Computed values

Formula  Space group  Case  Theory  Calculated band gap [eV]  measured
baryte (barium sulfate)  -  -  SCAN  6.98  -
rock-salt VO  Fm-3m  -  PBE0  3.99  -
chalcopyrite silver indium sulfide  I-42d, tetragonal  geometry: r2SCAN  HSE  1.47  band gap 1.9 eV (chalcopyrite, direct, at unspecified low temperature, electroreflectance)
α-Sb5O7I  -  -  MS2  2.73  optical gap 3.3 eV (2MC, single crystal, 298 K, optical absorption edge)
CsSc(SeO3)2  Pnma  -  r²SCAN  4.75  optical gap 5.2 eV (298 K, UV-vis diffuse reflectance)
CsBiGeS4  P21/c, monoclinic  at the r2SCAN+rVV10 geometry  CAM-B3LYP  5.13  CsBiGeS4 (monoclinic): band gap 2.28 eV
orthorhombic lead chloride  -  at the r2SCAN+rVV10 geometry  DD-RSH-CAM with spin-orbit coupling  4.93  band gap 4.86 eV (probably a direct gap, at an unstated temperature, from optical spectra, on microcrystals embedded in NaCl)
Tl2Hg3Se4  C2/c  -  HSE06+D3  1.62  optical gap 1.57 eV (at an unstated temperature)
rock-salt ytterbium telluride  -  -  optB86b-vdW  0.00  band gap 1.7 eV (lower end of a quoted experimental range)
fluorapatite (calcium fluoride phosphate)  -  -  SCAN  6.37  -
Nb3Se5Cl7  P21/m  on the r2SCAN+rVV10 structure  G0W0@r2SCAN, plus r2SCAN's shift by spin-orbit coupling  2.24  band gap 1.49 eV (monoclinic, 300 K)
Bi6Cu3S10I  Pnma, orthorhombic  geometry: r2SCAN  r2SCAN0  2.17  -